Relaxed structures from a DFT study of interstitial Pt in ZnSe (F-43m)

They can include metastable forms and reference structures, such as a clean host or a free molecule. Learned potentials proposed many of the starting structures, and made any amorphous part.

A periodic cell (PtSe27Zn27, charge +2), relaxed in r2SCAN with forces of up to 0.16 eV/Å left:
55
Lattice="-8.4998 0 8.4998 0 8.4998 8.4998 -8.4998 8.4998 0" pbc="T T T"
Zn -0.094 0.142 0.056
Zn -5.627 5.598 0.083
Zn -2.765 0.148 2.727
Zn -0.087 2.793 2.739
Zn -5.662 2.845 2.833
Zn -2.851 5.642 2.851
Zn -8.488 5.655 2.852
Zn -5.663 8.456 2.854
Se -4.256 4.222 4.258
Se -7.079 7.051 4.258
Se -9.896 9.904 4.276
Zn -5.686 0.148 5.613
Zn -8.503 2.845 5.672
Zn -2.872 2.806 5.655
Zn -11.26 5.602 5.709
Zn -5.669 5.644 5.669
Zn -8.485 8.456 5.671
Zn -2.861 8.468 5.672
Zn -5.615 11.224 5.724
Zn -0.192 5.69 5.774
Se -7.081 4.223 7.08
Se -4.254 7.046 7.084
Se -9.9 7.059 7.095
Se -12.747 9.855 7.096
Se -7.099 9.875 7.097
Se -9.954 12.666 7.12
Zn -5.688 2.809 8.469
Zn -8.489 5.644 8.483
Zn -2.853 5.653 8.495
Zn -11.318 8.457 8.52
Zn -5.666 8.47 8.473
Zn -8.489 11.289 8.529
Se -9.937 4.255 9.898
Se -12.74 7.058 9.938
Se -7.093 7.074 9.881
Se -15.56 9.899 9.941
Se -9.911 9.869 9.929
Se -4.284 9.921 9.883
Se -12.729 12.668 9.896
Se -7.102 12.715 9.936
Se -9.919 15.55 9.914
Zn -5.563 5.714 11.15
Zn -8.492 8.452 11.346
Zn -11.31 11.291 11.351
Se -9.952 7.068 12.748
Se -12.74 9.875 12.742
Se -7.12 9.937 12.713
Se -9.904 12.717 12.736
Se -12.585 15.54 12.723
Se -15.572 12.573 12.776
Pt -14.758 14.687 13.594
Se -9.952 9.921 15.55
Se -12.753 12.725 15.583
Se -15.614 15.53 15.759
Zn -11.34 11.339 16.993

A periodic cell (PtSe27Zn27), relaxed in r2SCAN with forces of up to 0.15 eV/Å left:
55
Lattice="-8.4998 0 8.4998 0 8.4998 8.4998 -8.4998 8.4998 0" pbc="T T T"
Zn -2.716 2.7 0.034
Zn -5.67 5.648 0.029
Zn -11.217 8.498 2.728
Zn -0.029 2.731 2.762
Zn -8.471 5.644 2.836
Zn -2.844 5.65 2.827
Zn -5.655 8.48 2.836
Se -4.254 4.23 4.247
Se -7.078 7.07 4.253
Se -9.913 9.879 4.253
Zn -5.689 0.024 5.665
Zn -8.486 2.842 5.656
Zn -2.841 2.817 5.655
Zn -5.667 5.657 5.666
Zn -0.041 5.675 5.657
Zn -11.186 5.777 5.679
Zn -8.479 8.494 5.666
Zn -2.851 8.485 5.651
Zn -5.711 11.246 5.691
Se -7.087 4.245 7.088
Se -9.889 7.133 7.138
Se -4.257 7.074 7.082
Se -12.755 9.908 7.081
Se -7.116 9.906 7.112
Se -9.931 12.729 7.073
Zn -5.667 2.828 8.485
Zn -2.845 5.649 8.475
Zn -8.503 5.651 8.51
Zn -11.354 8.537 8.541
Zn -5.669 8.496 8.497
Zn -8.541 11.342 8.525
Se -9.916 4.22 9.919
Se -12.75 7.071 9.922
Se -7.124 7.108 9.901
Se -15.564 9.869 9.889
Se -4.236 9.88 9.919
Se -12.765 12.746 9.887
Se -7.088 12.72 9.926
Se -9.87 15.525 9.872
Se -9.965 9.959 9.96
Zn -5.712 5.67 11.243
Zn -8.538 8.525 11.334
Zn -5.66 11.314 11.327
Zn -11.398 11.407 11.406
Se -12.79 15.752 12.635
Se -9.941 7.079 12.735
Se -7.099 9.919 12.74
Se -15.74 12.752 12.671
Se -12.77 9.884 12.757
Se -9.881 12.765 12.762
Pt -13.462 13.569 13.645
Se -9.873 9.858 15.547
Se -15.561 15.537 15.561
Se -12.709 12.661 15.802
Zn -16.956 16.951 16.958

A periodic cell (PtSe27Zn27, charge +1, net moment 1 μB), relaxed in r2SCAN with forces of up to 0.14 eV/Å left:
55
Lattice="-8.4998 0 8.4998 0 8.4998 8.4998 -8.4998 8.4998 0" pbc="T T T"
Zn -0.1 0.118 0.042
Zn -5.637 5.608 0.068
Zn -2.788 0.12 2.729
Zn -0.092 2.787 2.736
Zn -5.672 2.837 2.838
Zn -8.498 5.656 2.842
Zn -5.669 8.464 2.845
Zn -2.85 5.644 2.852
Se -4.253 4.219 4.26
Se -7.083 7.053 4.254
Se -9.907 9.9 4.261
Zn -5.664 0.116 5.647
Zn -8.498 2.838 5.664
Zn -2.855 2.806 5.659
Zn -11.273 5.611 5.7
Zn -5.669 5.644 5.668
Zn -8.492 8.464 5.666
Zn -2.858 8.471 5.667
Zn -5.632 11.238 5.707
Zn -0.161 5.679 5.767
Se -7.079 4.221 7.084
Se -4.251 7.048 7.086
Se -9.901 7.06 7.093
Se -12.734 9.874 7.106
Se -7.096 9.875 7.093
Se -9.941 12.677 7.119
Zn -5.681 2.809 8.484
Zn -8.489 5.645 8.485
Zn -11.315 8.459 8.524
Zn -5.67 8.471 8.477
Zn -8.49 11.285 8.529
Zn -11.346 14.149 8.499
Se -9.942 4.254 9.894
Se -12.742 7.058 9.938
Se -7.084 7.066 9.886
Se -15.574 9.897 9.929
Se -9.898 9.861 9.941
Se -4.285 9.926 9.881
Se -12.727 12.68 9.905
Se -7.099 12.718 9.933
Se -9.924 15.559 9.91
Zn -5.574 5.695 11.181
Zn -11.31 11.287 11.348
Zn -8.476 8.44 11.364
Se -12.744 9.876 12.743
Se -7.101 9.925 12.734
Se -15.59 12.553 12.75
Se -9.906 12.719 12.739
Se -12.575 15.573 12.732
Se -9.948 7.062 12.757
Pt -14.773 14.689 13.576
Se -9.954 9.927 15.551
Se -12.76 12.73 15.576
Se -15.602 15.57 15.766
Zn -11.351 11.344 16.984

A periodic cell (PtSe64Zn64, charge +2), relaxed in r2SCAN:
129
Lattice="-11.333 0 11.333 0 11.333 11.333 -11.333 11.333 0" pbc="T T T"
Zn -0.016 0.019 0.025
Zn -2.815 2.795 0.023
Zn -2.812 0.019 2.82
Zn -5.639 2.902 2.771
Zn -8.496 5.68 2.814
Zn -5.664 8.464 2.821
Zn -8.522 11.244 2.789
Zn -11.341 14.127 2.827
Se -4.226 4.266 4.234
Se -7.079 7.065 4.241
Se -9.928 9.863 4.242
Se -12.742 12.733 4.262
Zn -5.602 0.252 5.598
Zn -2.765 2.899 5.644
Zn -11.38 11.245 5.648
Zn -8.556 13.923 5.612
Zn -8.518 2.903 5.653
Zn -11.358 5.68 5.675
Zn -5.655 5.663 5.661
Zn -8.503 8.464 5.666
Zn -2.813 8.464 5.669
Zn -5.652 11.248 5.659
Se -7.083 4.269 7.086
Se -9.928 7.066 7.09
Se -4.234 7.066 7.084
Se -12.809 9.855 7.094
Se -7.082 9.868 7.086
Se -9.969 12.621 7.095
Se -15.518 12.858 7.097
Se -12.674 15.628 7.084
Zn -11.4 2.901 8.532
Zn -5.651 2.899 8.517
Zn -8.509 5.664 8.514
Zn -11.349 8.464 8.504
Zn -5.663 8.465 8.505
Zn -17.035 8.895 8.468
Zn -8.51 11.248 8.516
Zn -2.783 11.246 8.53
Zn -14.149 11.373 8.473
Zn -11.347 14.108 8.466
Zn -8.48 16.616 8.492
Zn -14.141 17.011 8.497
Zn -8.572 0.251 8.566
Zn -5.6 13.923 8.569
Se -9.936 4.266 9.942
Se -12.792 7.06 9.913
Se -7.084 7.066 9.933
Se -9.937 9.857 9.941
Se -4.236 9.863 9.932
Se -15.553 9.988 9.95
Se -12.748 12.742 9.924
Se -15.561 15.622 9.94
Se -12.7 18.418 9.907
Se -7.089 12.622 9.976
Se -18.405 12.857 9.982
Se -9.948 15.482 9.952
Zn -14.162 8.492 11.341
Zn -11.328 11.319 11.33
Zn -14.171 14.168 11.33
Zn -11.334 16.985 11.336
Zn -8.525 2.899 11.401
Zn -11.348 5.667 11.357
Zn -8.499 8.465 11.353
Zn -5.64 11.246 11.385
Zn -17.031 11.373 11.355
Zn -8.462 14.109 11.351
Zn -17.003 17.011 11.359
Zn -14.15 19.811 11.35
Se -15.588 7.06 12.712
Se -18.408 9.854 12.695
Se -9.922 12.743 12.75
Se -7.082 15.629 12.682
Se -9.904 18.418 12.704
Se -12.744 4.224 12.758
Se -9.906 7.061 12.799
Se -12.75 9.907 12.751
Se -7.087 9.856 12.812
Se -21.239 12.733 12.76
Se -15.578 12.742 12.753
Se -4.254 12.734 12.751
Se -18.416 15.627 12.825
Se -12.75 15.576 12.751
Se -15.594 18.418 12.8
Se -12.748 21.24 12.754
Zn -8.47 11.374 14.148
Zn -14.144 5.667 14.155
Zn -11.34 8.494 14.162
Zn -14.172 11.319 14.173
Zn -17.037 14.108 14.155
Zn -11.33 14.168 14.172
Zn -14.165 16.985 14.166
Zn -11.347 19.81 14.156
Zn -16.949 19.866 14.237
Zn -19.881 16.972 14.254
Se -18.407 12.621 15.533
Se -7.097 12.862 15.518
Se -12.701 7.061 15.597
Se -15.559 9.857 15.566
Se -9.949 9.99 15.551
Se -12.752 12.742 15.579
Se -21.224 15.483 15.61
Se -15.55 15.482 15.553
Se -9.941 15.624 15.563
Se -12.799 18.418 15.598
Se -15.603 21.335 15.605
Se -18.401 18.404 15.796
Zn -8.472 8.868 17.017
Zn -11.353 11.373 17.03
Zn -14.151 14.108 17.039
Zn -17.007 16.618 17.023
Zn -22.577 16.973 16.953
Zn -14.235 19.869 16.952
Se -12.688 9.855 18.415
Se -15.525 12.621 18.414
Se -9.985 12.862 18.405
Se -18.41 15.191 18.423
Se -12.822 15.628 18.421
Se -21.034 18.407 18.431
Pt -18.407 18.416 18.428
Se -15.789 18.405 18.414
Se -18.426 21.651 18.408
Zn -14.25 16.972 19.889
Zn -22.594 19.866 19.885
Se -18.422 18.405 21.048
Se -12.752 12.734 21.25
Se -15.599 15.483 21.238
Se -21.229 21.335 21.234
Zn -16.948 16.974 22.587
Zn -19.882 19.867 22.602

A periodic cell (PtSe64Zn64), relaxed in r2SCAN:
129
Lattice="-11.333 0 11.333 0 11.333 11.333 -11.333 11.333 0" pbc="T T T"
Zn -2.835 2.829 0.007
Zn -0.054 0.069 0.055
Zn -0.007 2.831 2.836
Zn -8.508 5.672 2.836
Zn -2.834 5.666 2.834
Se -4.247 4.239 4.247
Se -7.078 7.074 4.241
Se -9.913 9.906 4.242
Se -12.75 12.737 4.25
Zn -8.507 14.088 5.623
Zn -11.418 16.879 5.634
Zn -5.662 0.015 5.66
Zn -8.5 2.844 5.656
Zn -2.846 2.814 5.661
Zn -5.663 5.665 5.661
Zn -8.5 8.488 5.657
Zn -11.339 11.305 5.655
Zn -5.655 11.301 5.654
Se -7.079 4.249 7.078
Se -9.917 7.073 7.079
Se -4.24 7.074 7.077
Se -12.752 9.903 7.079
Se -7.075 9.893 7.076
Se -15.58 12.748 7.086
Se -9.913 12.707 7.072
Se -12.771 15.532 7.114
Zn -8.451 16.572 8.434
Zn -8.483 0.057 8.48
Zn -11.334 2.84 8.497
Zn -5.658 2.844 8.499
Zn -8.498 5.664 8.496
Zn -2.836 5.671 8.507
Zn -11.339 8.486 8.496
Zn -5.657 8.487 8.498
Zn -16.957 8.555 8.477
Zn -14.156 11.337 8.493
Zn -8.497 11.296 8.495
Zn -11.355 14.081 8.496
Zn -5.622 14.085 8.506
Zn -11.331 19.874 8.563
Se -9.916 4.248 9.915
Se -12.756 7.07 9.916
Se -7.079 7.073 9.916
Se -9.918 9.892 9.917
Se -4.239 9.904 9.912
Se -15.548 9.951 9.921
Se -12.759 12.717 9.932
Se -7.071 12.706 9.912
Se -18.4 12.768 9.921
Se -9.948 15.435 9.946
Se -15.576 15.58 9.921
Se -12.752 18.413 9.92
Zn -8.498 2.839 11.333
Zn -11.337 5.66 11.334
Zn -14.178 8.492 11.327
Zn -8.497 8.486 11.336
Zn -16.998 11.334 11.335
Zn -11.34 11.3 11.338
Zn -5.653 11.304 11.337
Zn -14.157 14.166 11.337
Zn -16.996 16.996 11.335
Zn -11.289 17.013 11.288
Zn -14.166 19.824 11.334
Zn -8.567 19.882 11.345
Zn -8.495 14.082 11.351
Zn -5.636 16.874 11.414
Se -7.079 9.903 12.749
Se -15.574 12.748 12.75
Se -4.25 12.736 12.75
Se -12.724 15.588 12.724
Se -15.578 18.409 12.749
Se -12.754 4.241 12.754
Se -15.578 7.059 12.752
Se -9.918 7.069 12.753
Se -18.426 9.936 12.755
Se -12.758 9.89 12.755
Se -9.932 12.716 12.757
Se -21.245 12.766 12.769
Se -7.115 15.531 12.771
Se -18.413 15.579 12.754
Se -9.923 18.413 12.757
Se -12.756 21.243 12.756
Zn -17.008 8.498 14.141
Zn -14.144 16.993 14.143
Zn -11.329 8.492 14.172
Zn -19.83 11.329 14.163
Zn -14.166 11.326 14.165
Zn -8.493 11.336 14.153
Zn -5.662 14.146 14.177
Zn -16.99 14.163 14.159
Zn -11.337 14.166 14.155
Zn -19.83 16.998 14.168
Zn -16.99 19.827 14.163
Zn -11.337 19.825 14.169
Zn -14.171 22.657 14.171
Se -9.921 9.949 15.546
Se -12.751 7.061 15.578
Se -15.572 9.888 15.573
Se -18.394 12.719 15.565
Se -12.75 12.747 15.572
Se -7.087 12.748 15.579
Se -21.239 15.555 15.583
Se -15.566 15.581 15.565
Se -9.922 15.58 15.575
Se -18.409 18.414 15.576
Se -12.752 18.409 15.579
Se -15.586 21.245 15.586
Zn -8.475 8.556 16.949
Zn -14.142 8.499 17.008
Zn -11.335 11.333 16.995
Zn -14.16 14.163 16.987
Zn -16.971 17.018 16.968
Zn -11.337 16.996 16.995
Zn -14.167 19.826 16.992
Se -21.449 18.569 18.156
Se -18.321 15.445 18.322
Se -12.747 9.929 18.426
Se -15.561 12.716 18.394
Se -9.922 12.769 18.399
Se -12.756 15.58 18.413
Se -15.582 18.414 18.411
Se -18.405 21.283 18.403
Zn -14.158 11.325 19.828
Zn -14.172 16.999 19.829
Pt -20.181 18.85 20.2
Se -12.767 12.765 21.246
Se -15.582 15.552 21.238
Se -21.272 21.399 21.273
Se -18.145 18.588 21.476

A periodic cell (PtSe64Zn64, charge +1, net moment 1 μB), relaxed in r2SCAN:
129
Lattice="-11.333 0 11.333 0 11.333 11.333 -11.333 11.333 0" pbc="T T T"
Zn -2.837 2.831 0.013
Zn -0.064 0.073 0.061
Zn -5.608 5.532 0.102
Zn -8.577 8.567 0.059
Zn -5.657 2.819 2.844
Zn -0.015 2.83 2.834
Zn -8.505 5.669 2.849
Zn -2.833 5.661 2.834
Zn -5.674 8.494 2.832
Zn -8.515 11.329 2.833
Se -4.246 4.247 4.246
Se -7.08 7.077 4.246
Se -9.914 9.901 4.242
Se -12.75 12.74 4.25
Zn -5.651 0.034 5.649
Zn -0.103 5.53 5.607
Zn -8.516 14.078 5.624
Zn -2.845 2.818 5.657
Zn -8.497 2.852 5.658
Zn -11.337 5.669 5.667
Zn -5.664 5.665 5.664
Zn -8.502 8.489 5.664
Zn -2.832 8.494 5.673
Zn -11.343 11.304 5.651
Zn -5.663 11.306 5.662
Se -7.08 4.253 7.08
Se -9.918 7.076 7.081
Se -4.245 7.076 7.08
Se -12.752 9.903 7.079
Se -7.077 9.896 7.077
Se -9.917 12.705 7.074
Se -15.578 12.756 7.088
Se -12.769 15.541 7.116
Zn -8.48 0.082 8.477
Zn -11.338 2.855 8.502
Zn -5.659 2.852 8.496
Zn -14.163 5.673 8.499
Zn -8.498 5.669 8.498
Zn -2.85 5.669 8.504
Zn -11.335 8.491 8.496
Zn -5.665 8.489 8.501
Zn -16.912 8.608 8.45
Zn -14.148 11.345 8.482
Zn -8.499 11.293 8.497
Zn -2.834 11.329 8.513
Zn -11.367 14.07 8.486
Zn -5.627 14.079 8.515
Zn -8.496 16.495 8.479
Zn -0.058 8.564 8.572
Se -9.918 4.255 9.918
Se -12.754 7.076 9.918
Se -7.081 7.076 9.918
Se -9.919 9.897 9.919
Se -4.242 9.902 9.914
Se -15.542 9.963 9.929
Se -12.763 12.719 9.934
Se -7.074 12.705 9.916
Se -18.406 12.776 9.925
Se -15.579 15.583 9.924
Se -12.757 18.409 9.923
Se -9.982 15.422 9.982
Zn -8.503 2.854 11.336
Zn -11.336 5.665 11.334
Zn -5.668 5.668 11.336
Zn -14.161 8.498 11.326
Zn -8.497 8.491 11.334
Zn -11.336 11.306 11.336
Zn -5.651 11.304 11.342
Zn -16.992 11.359 11.329
Zn -14.162 14.169 11.334
Zn -11.323 17.01 11.322
Zn -14.176 19.829 11.344
Zn -8.484 14.07 11.366
Se -15.582 7.074 12.748
Se -18.415 9.934 12.747
Se -12.742 15.585 12.742
Se -12.754 4.247 12.753
Se -9.918 7.076 12.753
Se -12.758 9.9 12.758
Se -7.079 9.904 12.751
Se -9.933 12.72 12.763
Se -4.25 12.74 12.75
Se -21.246 12.765 12.763
Se -15.578 12.755 12.756
Se -7.115 15.542 12.769
Se -18.416 15.585 12.758
Se -15.581 18.409 12.755
Se -9.925 18.409 12.758
Se -12.758 21.243 12.758
Zn -8.483 11.345 14.147
Zn -8.501 5.672 14.161
Zn -11.327 8.499 14.159
Zn -14.166 11.333 14.166
Zn -16.998 14.169 14.164
Zn -11.335 14.169 14.162
Zn -14.16 16.996 14.159
Zn -16.99 19.832 14.163
Zn -11.346 19.829 14.176
Zn -14.174 22.661 14.173
Se -9.929 9.963 15.542
Se -12.747 7.074 15.583
Se -15.575 9.897 15.575
Se -18.401 12.714 15.561
Se -12.757 12.756 15.577
Se -7.088 12.757 15.578
Se -21.235 15.558 15.582
Se -15.582 15.583 15.581
Se -9.924 15.584 15.579
Se -18.419 18.417 15.583
Se -12.756 18.409 15.582
Se -15.588 21.246 15.588
Zn -8.452 8.606 16.911
Zn -11.33 11.359 16.99
Zn -14.165 14.169 16.997
Zn -16.981 17.026 16.977
Zn -14.165 19.831 16.99
Se -21.421 18.585 18.17
Se -18.339 15.456 18.337
Se -12.747 9.934 18.414
Se -15.562 12.715 18.401
Se -9.926 12.777 18.405
Se -12.76 15.586 18.416
Se -15.586 18.417 18.418
Se -18.405 21.302 18.404
Pt -20.175 18.839 20.183
Se -12.765 12.766 21.246
Se -15.584 15.559 21.235
Se -21.268 21.371 21.266
Se -18.164 18.593 21.429

A periodic cell (PtSe27Zn27, charge +2), relaxed in r2SCAN with forces of up to 0.15 eV/Å left:
55
Lattice="-8.4998 0 8.4998 0 8.4998 8.4998 -8.4998 8.4998 0" pbc="T T T"
Zn -2.826 2.813 0.014
Zn -5.595 5.554 0.097
Zn -2.791 0.135 2.781
Zn -0.036 2.801 2.795
Zn -5.643 2.869 2.829
Zn -2.833 5.642 2.839
Zn -8.482 5.665 2.86
Zn -5.658 8.466 2.855
Se -4.245 4.241 4.263
Se -7.073 7.062 4.264
Se -9.891 9.91 4.287
Zn -5.672 0.371 5.665
Zn -8.505 2.868 5.695
Zn -2.828 2.852 5.651
Zn -11.242 5.56 5.741
Zn -0.115 5.617 5.689
Zn -5.66 5.659 5.677
Zn -8.482 8.464 5.68
Zn -2.845 8.472 5.667
Zn -5.633 11.25 5.705
Se -7.072 4.242 7.092
Se -9.897 7.054 7.098
Se -4.248 7.066 7.088
Se -12.688 9.931 7.146
Se -7.09 9.88 7.101
Se -9.932 12.702 7.129
Zn -5.683 2.85 8.505
Zn -8.497 5.641 8.507
Zn -2.838 5.693 8.5
Zn -11.303 8.445 8.534
Zn -5.668 8.47 8.492
Zn -8.486 11.289 8.528
Zn -8.566 0.136 8.553
Se -9.919 4.232 9.918
Se -12.742 7.056 9.937
Se -7.082 7.057 9.903
Se -15.548 9.907 9.942
Se -9.898 9.867 9.938
Se -4.28 9.913 9.903
Se -12.708 12.697 9.905
Se -7.105 12.715 9.946
Se -9.911 15.573 9.931
Zn -5.642 5.622 11.221
Zn -8.476 8.443 11.363
Zn -11.306 11.288 11.352
Se -12.737 9.883 12.747
Se -7.141 10.003 12.693
Se -9.893 12.714 12.737
Se -12.541 15.435 12.678
Se -9.935 7.054 12.754
Se -15.558 12.654 12.774
Pt -14.707 15.032 13.641
Se -9.936 9.915 15.556
Se -12.738 12.694 15.594
Se -15.659 15.438 15.81

A periodic cell (PtSe27Zn27, charge +2), relaxed in r2SCAN:
55
Lattice="-8.4998 0 8.4998 0 8.4998 8.4998 -8.4998 8.4998 0" pbc="T T T"
Zn -2.86 2.801 0.058
Zn -0.067 2.822 2.795
Zn -5.753 8.524 2.822
Zn -5.661 2.805 2.867
Zn -2.858 5.682 2.863
Se -4.28 4.245 4.245
Se -7.133 7.01 4.205
Se -10.001 9.91 4.215
Zn -8.731 8.35 5.483
Zn -2.912 2.82 5.66
Zn -5.726 5.613 5.661
Zn -0.045 5.688 5.674
Zn -2.876 8.489 5.692
Se -4.287 7.016 7.048
Se -10.012 12.775 7.032
Se -7.14 4.226 7.081
Se -10.014 7.018 7.091
Se -7.152 9.46 7.055
Se -12.81 9.912 7.071
Pt -6.383 11.461 7.845
Zn -5.733 2.821 8.493
Zn -8.557 5.619 8.496
Zn -2.926 5.626 8.492
Zn -14.184 5.955 8.527
Zn -11.389 8.541 8.469
Zn -0.078 8.535 8.493
Zn -5.624 8.306 8.599
Zn -8.797 11.482 8.607
Se -9.984 4.249 9.934
Se -7.175 7.022 9.941
Se -4.293 9.847 9.934
Se -15.651 9.904 9.911
Se -9.963 9.891 9.931
Se -12.816 12.711 9.912
Se -6.99 12.806 9.909
Se -9.996 15.561 9.869
Se -12.73 7.165 9.981
Zn -5.732 5.628 11.302
Zn -2.886 8.459 11.336
Zn -11.43 11.292 11.306
Zn -8.528 8.495 11.357
Zn -8.696 14.239 11.371
Se -7.137 9.936 12.737
Se -10 12.687 12.734
Se -15.694 12.768 12.704
Se -12.853 15.564 12.727
Se -9.955 7.1 12.768
Se -12.804 9.88 12.757
Zn -14.146 11.449 13.926
Zn -11.363 14.241 14.039
Zn -5.727 8.538 14.148
Zn -8.546 11.327 14.18
Se -9.991 9.928 15.58
Se -15.658 15.634 15.563
Se -12.817 12.797 15.731

A periodic cell (PtSe27Zn27), relaxed in r2SCAN with forces of up to 0.21 eV/Å left:
55
Lattice="-8.4998 0 8.4998 0 8.4998 8.4998 -8.4998 8.4998 0" pbc="T T T"
Zn -5.295 2.824 2.778
Zn -11.317 8.509 2.843
Zn -5.69 8.505 2.842
Zn -8.558 5.724 2.918
Se -4.16 4.285 4.286
Se -7.096 7.106 4.279
Se -9.904 9.914 4.257
Zn -5.689 5.655 5.644
Zn -11.39 5.742 5.691
Zn -14.105 8.51 5.717
Zn -8.49 8.537 5.697
Zn -2.841 8.488 5.678
Zn -11.293 11.344 5.677
Zn -5.673 11.333 5.692
Zn -8.492 14.152 5.712
Se -7.11 4.234 7.047
Se -9.926 7.1 7.084
Se -4.263 7.055 7.079
Se -12.745 9.946 7.09
Se -7.088 9.931 7.13
Se -9.933 12.731 7.093
Zn -13.979 5.754 8.446
Zn -11.241 2.827 8.455
Zn -5.708 2.843 8.49
Zn -8.501 5.664 8.466
Zn -11.348 8.52 8.489
Zn -5.679 8.48 8.486
Zn -11.331 14.168 8.503
Zn -8.498 16.969 8.496
Zn -8.517 11.31 8.574
Se -7.33 13.163 9.539
Se -4.155 9.868 9.829
Se -9.884 4.237 9.909
Se -7.1 7.064 9.897
Se -15.592 9.897 9.91
Se -9.97 9.889 9.936
Se -12.793 12.753 9.9
Se -9.953 15.603 9.936
Se -12.7 7.109 9.961
Zn -11.28 5.663 11.33
Zn -5.693 5.67 11.335
Zn -8.57 8.419 11.31
Zn -16.98 11.331 11.342
Zn -11.421 11.322 11.32
Pt -7.589 11.756 11.481
Se -12.777 15.609 12.732
Se -9.927 7.034 12.789
Se -7.194 9.736 12.816
Se -12.775 9.891 12.773
Se -15.577 12.74 12.773
Se -10.074 12.775 12.756
Zn -8.54 11.38 14.093
Se -9.886 9.891 15.557
Se -12.705 12.722 15.583
Se -15.536 15.592 15.568

A periodic cell (PtSe27Zn27), relaxed in r2SCAN with forces of up to 0.11 eV/Å left:
55
Lattice="-8.4998 0 8.4998 0 8.4998 8.4998 -8.4998 8.4998 0" pbc="T T T"
Zn -2.806 2.814 0.014
Zn -0.057 2.84 2.836
Zn -8.456 5.728 2.794
Zn -2.867 5.673 2.816
Zn -5.768 8.501 2.778
Se -4.274 4.253 4.25
Se -7.091 7.108 4.27
Se -9.948 9.917 4.257
Zn -5.665 0.01 5.665
Zn -8.447 2.833 5.686
Zn -2.874 2.837 5.671
Zn -5.671 5.683 5.672
Zn -0.082 5.677 5.676
Zn -8.546 8.505 5.666
Zn -2.793 8.45 5.705
Zn -6.103 11.337 5.747
Se -7.068 4.263 7.105
Se -9.907 7.098 7.075
Se -4.258 7.077 7.107
Se -12.766 9.907 7.1
Se -9.966 12.746 7.101
Se -7.204 9.86 7.187
Zn -8.508 0.018 8.507
Zn -5.659 2.852 8.511
Zn -8.511 5.689 8.505
Zn -2.86 5.673 8.533
Zn -11.356 8.477 8.507
Zn -5.667 8.491 8.528
Zn -5.827 14.241 8.532
Zn -8.614 11.329 8.553
Se -9.904 4.263 9.94
Se -12.811 7.088 9.93
Se -7.083 7.069 9.94
Se -15.615 9.948 9.912
Se -9.966 9.897 9.95
Se -4.265 9.929 9.908
Se -12.754 12.745 9.949
Se -7.125 12.722 9.903
Se -9.924 15.597 9.919
Zn -8.514 8.5 11.333
Zn -2.857 8.525 11.322
Zn -5.682 11.347 11.33
Zn -11.328 11.386 11.394
Zn -14.163 14.159 11.369
Se -12.641 9.702 12.639
Se -9.929 7.058 12.733
Se -7.077 9.901 12.743
Se -15.705 12.797 12.721
Se -9.777 12.775 12.734
Se -12.751 15.603 12.741
Pt -12.309 11.721 13.942
Zn -11.289 14.195 14.083
Se -9.889 9.91 15.585
Se -15.641 15.604 15.551
Se -12.529 13.07 15.915
